First-principles data

face-centered cubic Ni (ferromagnetic configuration) was studied in r2SCAN, where its net magnetic moment equals 0.68 μB/atom. In experiments on Ni (Fm-3m), the saturation moment per atom is 0.62 μB (experimental value quoted from the CRC Handbook).
Within PBEsol, Fe$_3$Co$_2$Mn (P-3m1) (+1% (10-10) biaxial strain) is found to have a net magnetic moment of 2.13 μB/atom.
Within r2SCAN, Li2FeV3O8 (Cmc21) is found to have a net magnetic moment of 0.07 μB/atom.
Ca$_2$GdPt$_3$As$_3$ (I4$_1$md) was studied in PBE+U, where its net magnetic moment equals 0.79 μB/atom.
Within LAK, LiMnSeTe (Cm) is found to have a net magnetic moment of 0.00 μB/atom.
Mg$_2$Gd$_2$AlSi$_4$ (Cmce) was studied in PBE+U, where its net magnetic moment equals 1.58 μB/atom.
LiFeNbO4 (Imma) was studied in revPBE, where its net magnetic moment equals 0.57 μB/atom.
Within r2SCAN, Co$_5$Ag$_6$Cu (P3m1) (-3.6% (10-10) biaxial strain) is found to have a net magnetic moment of 0.79 μB/atom.
WCrO$_6$ (P4/mmm) was studied in PBE, where its net magnetic moment equals 0.00 μB/atom.
NiGa$_2$Se$_4$ (I-42m) (+0.5% (001) biaxial strain) was studied in PBE, where its net magnetic moment equals 0.28 μB/atom.
Cs$_2$Ni$_3$TiF$_{12}$ (R-3m) was studied in PBE+U, where its net magnetic moment equals 0.11 μB/atom.
Within PBE, VNi$_3$ (I4/mmm) (same cell size and shape as VPd$_3$) is found to have a net magnetic moment of 0.00 μB/atom.
TiCo$_2$Al$_2$ (I4/mmm) (+2% (001) biaxial strain) was studied in LDA, where its net magnetic moment equals 0.46 μB/atom.
A sheet of MnTiCl6 (-1.2% biaxial strain in its plane) was studied in PBE, where its net magnetic moment equals 0.62 μB/atom.
LiMnVF$_6$ (P4$_2$nm) (under biaxial strain of -2.25% in the (110) plane, other dimensions fixed) was studied in r2SCAN, where its net magnetic moment equals 0.78 μB/atom.
MnP-type FeAs (Pnma) (+0.8% biaxial strain in the (001) plane) was studied in PBEsol, where its net magnetic moment equals 0.00 μB/atom.
Cr$_2$PBr$_2$I (Pmm2) was studied in HSE06, where its net magnetic moment equals 1.00 μB/atom.
Within r2SCAN, Sr2CaCr2O6 (I4/mmm) is found to have a net magnetic moment of 0.55 μB/atom.
Within r2SCAN, LiV$_8$O$_{13}$ (P1) is found to have a net magnetic moment of 0.68 μB/atom.
Sr$_2$ZrRuO$_6$ (P4/mcc) was studied in MS2, where its net magnetic moment equals 0.20 μB/atom.
SrFeCO$_2$ (P4/mmm) (uniaxial strain ∥ [001]: -4.5%) was studied in WC, where its net magnetic moment equals 0.32 μB/atom.
Na$_2$OsCl$_3$Br$_3$ (Fmm2) was studied in PBE, where its net magnetic moment equals 0.22 μB/atom.
Within PBEsol, Cs$_2$CoSe$_2$ (Ibam) (+0.8% (100) biaxial strain) (remark: not the ground state) is found to have a net magnetic moment of 0.60 μB/atom.
Mn$_3$NiO (P4/mmm) was studied in PBE, where its net magnetic moment equals 1.52 μB/atom.